Measurements on unstrained SnO2 (P42/mnm) find a volume of 11.92 Å³/atom (diffraction). At the PET-OMAD-S (machine-learned potential) level, SnO₂ (space group #5) (under biaxial strain of +1% in the (001) plane) shows a volume of 26.9 A^3/atom.

According to GFN1-xTB (tight binding), GeSi8C (space group Imm2) has a bulk modulus B of 101 GPa.